{"compound": "cubic Ce1 Cu2 In1", "space_group": "Fm-3m", "method": "r2SCAN", "volume [Å3/atom]": 19.2, "lab value": "volume = 19.57 Å³/atom (diffraction)"}
{"compound": "monoclinic In1 Sc1 Te3", "space_group": "C2/m", "method": "r2SCAN+rVV10", "volume [Å3/atom]": 33.0}
{"compound": "ordoñezite (zinc antimonate)", "method": "r2SCAN+rVV10", "volume [Å3/atom]": 11.2, "lab value": "volume = 11.19 Å³/atom (diffraction)"}
{"compound": "monoclinic Li2 O9 W2 Zn2", "space_group": "P21/c", "system": "NSP calculation", "method": "r2SCAN", "volume [Å3/atom]": 10.6}
{"compound": "Rh3Se8", "space_group": "R-3", "method": "r2SCAN+rVV10", "volume [Å3/atom]": 19.5, "lab value": "volume = 19.29 Å³/atom (diffraction)"}
{"compound": "cubic Ca7 F16 Zn1", "space_group": "F-43m", "system": "NSP calculation", "method": "PBE0", "volume [Å3/atom]": 13.5}
{"compound": "tetragonal Ba2 Nb4 O9 Ta1", "space_group": "P4/mmm", "method": "r2SCAN", "volume [Å3/atom]": 13.4}
{"compound": "LiIr4Al3", "space_group": "I4/mmm", "method": "r2SCAN", "volume [Å3/atom]": 13.0}
{"compound": "rhombohedral Ba2 Ir1 Ni1", "space_group": "R3m", "method": "r2SCAN", "volume [Å3/atom]": 34.1}
{"compound": "monoclinic Ag16 F56 Ga8 Mg7 Sn1", "space_group": "C2/m", "method": "r2SCAN", "volume [Å3/atom]": 13.1}
{"compound": "rhombohedral calcium zirconium borate (CaZr(BO3)2)", "space_group": "R-3", "method": "PBE0", "volume [Å3/atom]": 11.4}
{"compound": "tetragonal dinickel boride (Ni2B)", "space_group": "I4/mcm", "method": "r2SCAN", "volume [Å3/atom]": 8.5, "lab value": "volume = 8.82 Å³/atom (diffraction)"}